DFT results

compound & space group & case & method & remark & result & measured \\
\hline
monoclinic gallium aluminum nitride Ga2AlN3 & C2/m, #12 & - & PET-OMat-S (machine-learned potential) & - & heat of formation -0.43 eV atom⁻¹ & - \\
tetragonal potassium chlorostannate & - & uniaxial strain ∥ [001]: +3% & DFT (PBE) & - & electron effective mass m* 0.74 m₀ & - \\
trigonal magnesium silicon nitride (MgSiN2) & P3m1, #156 & +1.5% (0001) biaxial strain, out-of-plane dimension fixed & DFT (PBE) & without LO-TO splitting & highest-frequency Γ mode without LO–TO splitting 1007 cm^-1 & unstrained MgSiN2 (wurtzite-derived orthorhombic, Pna21): highest zone-centre phonon 1026 cm⁻¹ (powder, Raman) \\
LiNbO3-type lithium metatantalate & - & - & r2SCAN meta-GGA & - & mean atomic volume 10.5 Å³/atom & volume 10.56 Å³/atom (diffraction) \\